With LDA, we obtain for a (110) slab of tetragonal RuCoAl2 [P4/mmm] (4.1 Å film) a calculated band gap E_g of 0.0 eV.

With PBE+D3(BJ), we obtain for 6H-cadmium diiodide [P-3m1] a calculated band gap E_g of 2.2 eV. Measurements on CdI2 (P63mc) find a band gap of 3.2 eV (an indirect gap, at an unstated temperature, by optical absorption, on a single crystal).

Calculations on a (11-20) slab of trigonal ordered In0.5Al0.5P0.5As0.5 [P3m1] (8.2 Å film) with PBEsol yield a calculated band gap E_g of 1.6 eV.

With HSE06, we obtain for a (010) slab of monoclinic ordered AlP0.25As0.5Sb0.25 [Cm] (4.1 Å film) a calculated band gap E_g of 2.5 eV.

With r2SCAN, we obtain for a (001) slab of monoclinic aluminium orthophosphate [P21] (9.0 Å film) a calculated band gap E_g of 4.3 eV. Experimentally, bulk AlPO4 (phase not stated) has an optical gap of 8.1 eV.

Calculations on a nanosheet of 1T-hafnium(IV) sulfide (3 layers) with rev-vdW-DF2 yield a calculated band gap E_g of 1.2 eV. As measured, bulk HfS2 (CdI2-type layered hexagonal, P-3m1) has a band gap of 2.01 eV (single crystal, 300 K, optical absorption).

With HSE06@PBE, we obtain for the (001) surface of MgTa2O6 [P42/mnm] (4.6 Å film) a calculated band gap E_g of 3.6 eV. Experimentally, MgTa2O6 (P42/mnm) has an optical gap of 4.28 eV (at an unstated temperature, from the absorption edge in transmission, on a single crystal).

With PBE, we obtain for a (111) slab of α-wolfram (10.1 Å film) a calculated band gap E_g of 0.0 eV. In the lab, bulk W (Im-3m) shows a band gap of 0 eV (a metal, no gap).

With PBE, we obtain for a nanosheet of monoclinic PdTaNbS6 [Cm] (1 layer) a calculated band gap E_g of 0.0 eV.

Calculations on a (10-10) slab of greenockite (cadmium monosulfide) (14.3 Å film) with GLLB-SC yield a calculated band gap E_g of 2.7 eV. Experiment gives bulk CdS (P63mc) a band gap of 2.53 eV (298 K).

With WC, we obtain for a (100) slab of orthorhombic Cd2ZnS2Se [Imm2] (4.1 Å film) a calculated band gap E_g of 2.5 eV.

With HSE06@PBE, we obtain for monoclinic InGa2Al3P6 [Cm] a calculated band gap E_g of 2.2 eV.

With HSE06, we obtain for a (100) slab of orthorhombic Cd3S2Se [Imm2] (8.4 Å film) a calculated band gap E_g of 2.5 eV.

With PBE, we obtain for a (11-20) slab of rhombohedral aluminum(III) oxide [R3m] (6.0 Å film) a calculated band gap E_g of 4.1 eV. Measurements on bulk Al2O3 (phase not stated) find a band gap of 8.7 eV.

Calculations on a (010) slab of monoclinic Y2HfGeO7 [Cm] (4.6 Å film) with PBE yield a calculated band gap E_g of 3.2 eV.

With PBEsol, we obtain for orthorhombic LiInF4 [Cmmm] a calculated band gap E_g of 4.4 eV.

With PBEsol, we obtain for a (100) slab of monoclinic AlPb [C2/m] (15.8 Å film) a calculated band gap E_g of 0.0 eV.

Calculations on tetragonal IrPdGe [P4/nmm] with PBEsol yield a calculated band gap E_g of 0.0 eV.

Calculations on tetragonal Al2BP3 [I-4m2] with HSE06@PBE yield a calculated band gap E_g of 1.6 eV.

Calculations on a (010) slab of orthorhombic CsRbSiBrI5 [Imm2] (4.0 Å film) with HSE06@PBE yield a calculated band gap E_g of 1.9 eV.

With MS2, we obtain for Hf3Fe3PbGe2 [P-62m] a calculated band gap E_g of 0.0 eV.

Calculations on a nanosheet of trigonal molybdenum sulfoselenide [P-3m1] (4 layers) with PBE yield a calculated band gap E_g of 0.7 eV. As measured, MoSeS (P3m1) has an optical gap of 1.78 eV (film, 1 layer, 0 K, photoluminescence of the neutral exciton).

Calculations on GaAlPSb [P3m1] with HSE06+D3(BJ) (remark: doubtful: the step to a band edge, which was taken from another method's bands, may not hold here) yield a calculated band gap E_g of 0.0 eV.

Calculations on the (100) surface of InGaAlAs3 [Imm2] (4.1 Å film) with HSE06@PBE yield a calculated band gap E_g of 2.1 eV.

Calculations on a (11-20) slab of trigonal ordered AlP0.5As0.5 [P3m1] (7.9 Å film) with HSE06@PBE yield a calculated band gap E_g of 2.5 eV.

With PBE, we obtain for a (010) slab of orthorhombic Ta2NbN3 [Ima2] (4.5 Å film) a calculated band gap E_g of 0.0 eV.

Calculations on trigonal Ba2TiNbS6 [P-3m1] with LDA yield a calculated band gap E_g of 0.0 eV.

Calculations on monoclinic ordered CdS0.75Se0.25 [Cm] with HSE06@PBE yield a calculated band gap E_g of 1.8 eV.

With HSE06, we obtain for a (11-20) slab of trigonal InGa2SbAs2 [P3m1] (4.3 Å film) a calculated band gap E_g of 2.0 eV.

Calculations on monoclinic K2TlBi3S6 [C2/m] with PBE0 yield a calculated band gap E_g of 2.4 eV.

With LDA, we obtain for SnGeO4 [Pmmm] a calculated band gap E_g of 0.8 eV.

Calculations on monoclinic CaGa2C2 [P2/m] with PBE yield a calculated band gap E_g of 0.0 eV.